We ran N12 on a (11-20) slab of In4N3As (space group P3m1, no. 156) (9.2 Å thin film) (remark: doubtful: it includes the strain energy of another functional's geometry) and found that its surface energy per unit area is 0.56 J/m2.
We ran PET-OMat-S+D3(BJ) (machine-learned potential) on Ge replacing Bi (Ge_{Bi}) in Bi2SrO4 (space group R-3m, no. 166) (1 in every 8 substituted) and found that its ΔE_sub is -1.27 eV.
When CaCuAl (space group I4/mmm) is calculated with MACE-MPA-0 (machine-learned potential) (remark: without LO-TO splitting), the highest optical phonon frequency at Γ is 284 cm⁻¹.
When a (110) slab of NbZr2Hf2N5 (space group I4mm, no. 107) (4.5 Å thin film) is calculated with HSE, the calculated band gap is 0.00 eV.
When As substituting for P in U2PN2 (space group P-3m1) (1 in 6) is calculated with GGA-PBEsol, the ΔE_sub is 0.45 eV.
When UAu2Al2 (space group Cmme) is calculated with r²SCAN (remark: not the ground state), the average DOS within approximately ±0.4 eV of the Fermi level is 0.837 states/eV per atom, the spin polarisation of the electronic states near the Fermi level is 44.31 % and the highest spin moment of any atom is 2.686 Bohr magnetons.
We ran GGA-PBEsol on Rb4ICl7 (space group Amm2, no. 38) (remark: doubtful) and found that its direction-averaged hole mass mh (harmonic mean) is 1.392 m_e.
Experiment gives FeTaGe (Pnma) a = 6.245 Å (Guinier powder X-ray diffraction, on the paper's own axes). When FeTaGe (space group Pnma, no. 62) is calculated with GGA-PBEsol, the a is 6.200 Å, the b lattice parameter is 3.816 Å, the c-axis length is 7.019 Å, the mass per unit volume is 12.37 g/cc, the average nearest-neighbor distance is 2.448 Å and the shortest nearest-neighbor distance is 2.342 Å.
When CoIrNiW (space group Ama2, no. 40) is calculated with GGA-PBEsol, the volume is 12.5 A^3/atom.
We ran r2SCAN+rVV10 on a neutral Li-site vacancy (V_{Li}) in a sheet of ZnLiCl3 (40-atom supercell, referenced to the pure elements) and found that its formation energy is 5.31 eV.
We ran r2SCAN+SOC on a neutral Sn-site vacancy (V_{Sn}) in SnGa2Sr5 (space group Fmmm, no. 69) (32-atom supercell, referenced to the pure elements) (remark: doubtful: it includes the strain energy of another functional's geometry) and found that its formation energy is 2.65 eV.
We ran rVV10 on a 2D sheet of Mo2WS3Te3 (space group Cm, no. 8) (1L) (remark: doubtful) and found that its IP is 5.92 eV.
We ran rVV10 on a (110)-oriented film of BeGeN2 (~7 Å thick, indexed on the ordered crystal's axes, outermost Be replaced by Cd) and found that its IP is 4.37 eV.
When the (100) surface of Cd6SSe4Te (space group C2) (6.5 Å film) is calculated with HSE, the calculated smallest direct gap is 2.311 eV.
We ran r²SCAN on Sn replacing As (Sn_{As}) (site 1 of 2) in Ga5N2As2Sb (space group R3m, no. 160) (1 in every 8 substituted) and found that its a is 3.741 Å, its c-axis length is 47.64 Å, its mean dopant–neighbour distance over the 4 closest atoms is 2.553 Å and its volumetric strain based on volume per atom is 1.346 %.
When the (11-20) surface of MgTi2C (space group R3m) (9.2 Å film) is calculated with GGA-PBEsol, the average DOS within approximately ±0.2 eV of the Fermi level is 0.788 states/eV per atom.
We ran GGA-PBEsol on a (010)-oriented film of Ag6Au2Sb (~13 Å thick, indexed on the ordered crystal's axes, outermost Ag replaced by Cd) and found that its work function Φ is 4.07 eV.
We ran WC on Sc3GeS2 (space group Immm, no. 71) and found that its average DOS within approximately ±0.2 eV of the Fermi level is 0.324 states/eV per atom.
When Zn replacing Ga (Zn_{Ga}) (10-fold site) in Ga4Ir2Sc (space group R-3m, no. 166) (1 in every 16 substituted) is calculated with PET-OMAD-S (machine-learned potential), the ΔE_sub is 0.49 eV.
We ran PET-OMat-S (machine-learned potential) on InAuTi4C2 (space group P-6m2, no. 187) (remark: without LO-TO splitting) and found that its highest optical phonon frequency at Γ is 622 cm⁻¹.
When a (11-20) slab of ZnPdF6 (space group R-3, no. 148) (10.0 Å thin film) is calculated with WC, the surface energy per unit area is 0.76 J/m2.
We ran GGA-PBEsol on a (100) slab of AlWO4 (space group Cmmm, no. 65) (9.5 Å thin film) and found that its surface energy per unit area is 2.61 J/m2.
We ran GGA-PBEsol on Zn2Pd6B (space group Fm-3m, no. 225) and found that its average DOS within approximately ±0.2 eV of the Fermi level is 0.531 states/eV per atom, its arithmetic mean of the Voigt and Reuss shear moduli is 52.49 GPa, its E_VRH is 143.6 GPa, its elastic stiffness c11 is 229.0 GPa, its elastic stiffness c12 is 156.6 GPa and its elastic stiffness c44 is 67.35 GPa.
We ran GGA-PBEsol on a (10-10) slab of Co3U2Si (space group P63/mmc, no. 194) (8.7 Å thin film) and found that its surface energy per unit area is 2.53 J/m2.
We ran HSE on a (10-10) slab of Sn3Pd2RuMg3 (space group P-62m, no. 189) (19.7 Å thin film) (remark: doubtful) and found that its average DOS within approximately ±0.2 eV of the Fermi level is 0.376 states/eV per atom.
When a 2D sheet of InSbSTe2 (space group Pm, no. 6) (1L) is calculated with DFT-LDA (remark: doubtful), the IP is 5.54 eV.
When SnZrSr2O6 (space group P21/c, no. 14) is calculated with SevenNet-l3i5+D3(BJ) (machine-learned potential), the enthalpy of formation is -2.86 eV per atom.
We ran HSE on the (11-20) surface of HfTiNbN3 (space group P3m1) (4.6 Å film) and found that its calculated band gap is 0.00 eV.
We ran r2SCAN+rVV10 on the (110) surface of Ti2CrZn (space group P4/mmm) (4.3 Å film) and found that its work function Φ is 4.30 eV.
When Sn4RhLa2 (space group Amm2, no. 38) is calculated with HISS, the average DOS within approximately ±0.2 eV of the Fermi level is 0.403 states/eV per atom.
When FeTlNa2O4 (space group P2/m, no. 10) is calculated with PBEsol+U, the highest spin moment of any atom is 4.258 Bohr magnetons.
When a (100) slab of Tl6SePo2 (space group C2/m, no. 12) (8.9 Å thin film) is calculated with GGA-PBEsol, the average DOS within approximately ±0.2 eV of the Fermi level is 0.106 states/eV per atom.